Computed values

CsMo20Sb8P16 [#187] by PBEsol => volume 18.8 Å^3/atom
K2Pt2Te [#69] by r2SCAN+rVV10 => volume 27.8 Å^3/atom
Li2Ca2SiTe [#14] by r2SCAN => volume 23.1 Å^3/atom
ScRh4Si2 [#136] by PBEsol => volume 14.7 Å^3/atom
Ba2MnPd2 [#164] by r2SCAN => volume 33.5 Å^3/atom
Y2Te3 (yttrium(III) telluride) [#12] by r2SCAN+D4 => volume 35.4 Å^3/atom
LuCuZn2O4 [#164] by r2SCAN => volume 13.0 Å^3/atom
Ta2Te3 [R-3m] by r2SCAN => volume 26.0 Å^3/atom [experiment: Ta2Te3 (C2/m): volume = 25.83 Å³/atom (diffraction)]